DFT results

CrSnO2 [P63/mmc] (up-up-down-down magnetic structure) was studied in AM05, where its largest local magnetic moment (spin contribution) equals 2.836 Bohr magnetons and its E − E(FM start) equals 1.702 meV per Cr atom.
Ni3Ga [I4/mmm] ([110] axis strained uniaxially by +1.5%) was studied in r²SCAN, where its V/N equals 11.1 A^3/atom.
Within DFT-LDA, Pb2CaNAs [P4/mmm] is found to have an E_f of -0.30 eV per atom.
Within r2SCAN+D3(BJ), HfTiPt2S8 [P2/m] (remark: doubtful: it includes the strain energy of another functional's geometry) is found to have an E_f of -1.03 eV per atom.
Experimentally, YCd3 (Cmcm) at ambient pressure has a volume of 23.13 Å³/atom (diffraction). Within GGA-PBEsol, YCd3 [Cmcm] (at 2 GPa) is found to have a V/N of 22.8 A^3/atom.
Within GGA-PBEsol, SiSn [Cm] (-1% (001) biaxial strain) is found to have a V/N of 28.7 A^3/atom.
CrIr2 [C2/m] was studied in DFT-LDA, where its average DOS within approximately ±0.2 eV of the Fermi level equals 0.933 states/eV per atom.
Within PBEsol+U, Gd3O [P6322] is found to have an average DOS within approximately ±0.2 eV of the Fermi level of 0.858 states/eV per atom, a DOS spin polarization near EF of -22.57 % and a largest local magnetic moment (spin contribution) of 7.089 Bohr magnetons.
Within HISS, C15 UAl2 (+3% uniaxial deformation along [001], cell otherwise fixed) is found to have a net magnetization of 1.06 μB/atom.
Within GGA-PBEsol, Ni2Co3RuSi4 [P2/m] is found to have a V/N of 11.8 A^3/atom.
Cr2TiNbN4 [P2/m] (spiral magnetic structure, 120° turn angle) was studied in HSE, where its net magnetization equals 0.00 μB/atom.
Within r²SCAN, Mg2CoCuN2 [Pmmm] is found to have a density of 4.494 g/cc, an average nearest-neighbor distance of 1.930 angstrom, a cell parameter a of 3.453 angstrom, a lattice parameter b of 3.620 angstrom, a c of 5.885 angstrom and a Mg-site bond length averaged over the 4 nearest neighbours of 2.300 angstrom.
Within r²SCAN, Au6Si2O7 [P2/c] is found to have an average DOS within approximately ±0.4 eV of the Fermi level of 0.179 states/eV per atom.
Ti4CoNi3 [P-1] (P-1 ordering, 38% unlike pairs) was studied in GGA-PBEsol, where its E_f equals -0.42 eV per atom.
Pb2CdSn2S5 [R-3m] was studied in r²SCAN, where its E_f equals -0.56 eV per atom.
Within GGA-PBEsol, Pb2FeTaO6 [P4/mmm] (-1.2% biaxial strain in the (110) plane) (remark: not the ground state; doubtful) is found to have an E_strain of 3.190 meV/atom and a mean in-plane stress σ∥ (positive = tensile) of -2.464 GPa.
Within GGA-PBEsol, CsNaMgPb [Ama2] (+1.5% uniaxial deformation along [001], cell otherwise fixed) (remark: doubtful: the average over energy may be far from the value at the Fermi level itself, and can even change the other way) is found to have an average DOS within approximately ±0.2 eV of the Fermi level of 0.399 states/eV per atom.
Within GGA-PBEsol, Ba4AsTe3 [Pm-3m] is found to have an E_f of -1.50 eV per atom.
Within PET-OMat-S (machine-learned potential), Zr6ZnSb2 [P-62m] (remark: without LO-TO splitting) is found to have an ω_max(Γ) of 252 1/cm.
Within PET-OMat-S+D3(BJ) (machine-learned potential), Ca3YNP2 [Immm] ([001] axis strained uniaxially by +1.5%) is found to have a V/N of 21.9 A^3/atom.
Within CHGNet 0.3.0+D3(BJ) (machine-learned potential), RbSc5Te4Se4 [Cm] is found to have a V/N of 27.0 A^3/atom.
Within r2SCAN+SOC, SnGe5 [P21/m] is found to have an average DOS within approximately ±0.4 eV of the Fermi level of 0.041 states/eV per atom.
HfTiMo2Si4 [Pmm2] (at 1.5 GPa) was studied in r²SCAN, where its calculated bandgap energy equals 0.00 eV.
Within r2SCAN+D3(BJ), C10H6O6 [C2/c] (at 3 GPa) is found to have a me* of 2.29 mₑ.